MGGAC predicts that HfO<sub>6</sub>Pb<sub>2</sub>Sn (P4/mmm) has a theoretical electronic band gap of 3.01 eV.
r2SCAN+rVV10 gives hexagonal NiO<sub>3</sub>Sr (+3% [1-100] uniaxial strain) a ΔE vs. the undeformed cell of 5.471 meV atom⁻¹ and a longitudinal stress in uniaxial tension (+) or compression (−) of 4.881 GPa.
PBEsol predicts that Ge<sub>2</sub>PbSnTi<sub>4</sub> (P2/m) has a theoretical electronic band gap of 0.00 eV.
r²SCAN predicts that CoN (F-43m) (-1% biaxial strain in the (110) plane) has a DOS within ~0.2 eV of E<sub>F</sub> of 0.710 states/eV per atom, a ⟨v<sub>F</sub>⟩ of 5.017 10⁵ m/s, a ΔE vs. the undeformed cell of 1.500 meV atom⁻¹ and an average in-plane stress (tensile positive) of -2.562 GPa.
MACE-MPA-0 (machine-learned potential) gives CrFeSe<sub>6</sub>Sr<sub>2</sub> (Fm-3m) (pressurized to 8 GPa) a mean atomic volume of 20.9 Å^3/atom.
mBEEF gives ordered Ga<sub>0.875</sub>Al<sub>0.125</sub>Te<sub>0.25</sub>Se<sub>0.75</sub> (P3m1) a hole eff. mass (directional harmonic avg.) of 0.328 m_0.
PBEsol gives FeSi<sub>2</sub>Ti<sub>2</sub> (P4/mbm) a formation energy per atom of -0.76 eV/atom.
r²SCAN gives tetragonal IrV a mean atomic volume of 13.6 Å^3/atom. Measurements on it find a volume of 14.00 Å³/atom (diffraction).
PBEsol gives Ag<sub>2</sub>Co<sub>2</sub>Cu<sub>3</sub> (Cm) a mean atomic volume of 12.7 Å^3/atom.
PBEsol predicts that HgTe<sub>7</sub>Zn<sub>6</sub> (R3m) has an electron effective mass of 0.06 m_0.
HSE03 gives Nb<sub>4</sub>W<sub>5</sub> (I4/mmm) a theoretical electronic band gap of 0.00 eV.
r²SCAN gives ordered LuTe<sub>0.5</sub>S<sub>0.5</sub> (R3m) a formation energy per atom of -1.74 eV/atom.
WC predicts that AuInO<sub>2</sub> (P6<sub>3</sub>/mmc) has a DOS within ~0.2 eV of E<sub>F</sub> of 0.186 states/eV per atom.
LDA gives S<sub>2</sub>TaTe<sub>2</sub>Ti (P3m1) (using the ZrTaS<sub>2</sub>Te<sub>2</sub> cell parameters) a DOS within ~0.2 eV of E<sub>F</sub> of 0.641 states/eV per atom.
PET-OMat-S (machine-learned potential) gives NiIn4 (I41/a) a lowest q = 0 optical phonon frequency ν<sub>opt</sub> (minus sign if imaginary) of 36.58 cm⁻¹.
MACE-MPA-0 (machine-learned potential) predicts that Mg3Zn3Se2Te4 (P3m1) has a lowest q = 0 optical phonon frequency ν<sub>opt</sub> (minus sign if imaginary) of 24.80 cm⁻¹.
TASK gives BaGe<sub>3</sub>Te<sub>4</sub> (Pm) a hole eff. mass (directional harmonic avg.) of 0.362 m_0.
vdW-DF-cx predicts that As<sub>2</sub>SSe<sub>2</sub> (C2/m) (pressurized to 2 GPa) has a mean atomic volume of 22.1 Å^3/atom.
HSE06+D3(BJ) predicts that C<sub>8</sub>H<sub>10</sub>P<sub>2</sub> (P2<sub>1</sub>/c) has a mean atomic volume of 10.9 Å^3/atom.
PBEsol predicts that TaNbW2 (Fm-3m) has a second-order elastic constant C<sub>44</sub> of 71.02 GPa, a VRH Poisson's ratio of 0.354, a polycrystalline P-wave velocity of 4.786 km/s, a v<sub>t</sub> (polycrystal) of 2.276 km/s and a θ<sub>D</sub>^el of 299.6 K.
HSE06 predicts that MnSe (P-3m1) (+2% (0001) biaxial strain) has a theoretical minimum vertical band gap of 2.726 eV, a maximum local spin moment of 4.444 Bohr magnetons and a median ħω of optical transitions of 6.286 eV. Experimentally, MnSe (F-43m) has a band gap of 3.4 eV (film).
HISS predicts that Co<sub>4</sub>Nb<sub>5</sub>W (P4/mmm) (-0.75% [001] uniaxial strain) has a DOS within ~0.2 eV of E<sub>F</sub> of 0.563 states/eV per atom.
r²SCAN gives Co<sub>2</sub>CrMo<sub>4</sub>W<sub>5</sub> (C2/m) (using the Mo<sub>4</sub>Mn<sub>5</sub>CrCo<sub>2</sub> cell parameters) a mean NN distance of 2.422 Å and a ⟨d⟩ from the W site to its 6 NNs of 2.335 Å.
MS-B86bl predicts that WV2C (Cmcm) has a DOS within ~0.2 eV of E<sub>F</sub> of 0.456 states/eV per atom.